Simulation summary

Experimentally, Au1 Si3 Sr1 (I4mm) has a Debye temperature of 410 K (polycrystal, calorimetric, low-temperature specific heat). When Au1 Si3 Sr1 [I4mm] is calculated with AM05, the longitudinal speed of sound is 4.87 km/s, the transverse speed of sound is 2.65 km/s and the Debye temperature is 329 K.
When MgAl2O4 (Fd-3m) is measured, the longitudinal speed of sound is 9730 m/s (spinel, polycrystal), the transverse speed of sound is 5.68 km/s (spinel) and the Debye temperature is 887 K (spinel, from elastic constants). We ran vdW-DF2 on MgAl2O4 spinel [Fd-3m] and found that its longitudinal speed of sound is 9.53 km/s, its transverse speed of sound is 5.44 km/s and its Debye temperature is 823 K.
As measured, Sb2Se3 (Pnma) has a Debye temperature of 240 K (80 K). We ran rev-vdW-DF2 on orthorhombic Sb2Se3 [Pnma] and found that its longitudinal speed of sound is 2.80 km/s, its transverse speed of sound is 1.51 km/s and its Debye temperature is 161 K.
Measurements on Ba1 Mn2 P2 (I4/mmm) find a Debye temperature of 348 K (ThCr2Si2-type tetragonal, single crystal, calorimetric, low-temperature heat capacity). When Ba1 Mn2 P2 [I4/mmm] is calculated with GGA-PBEsol, the longitudinal speed of sound is 5.33 km/s, the transverse speed of sound is 3.01 km/s and the Debye temperature is 378 K.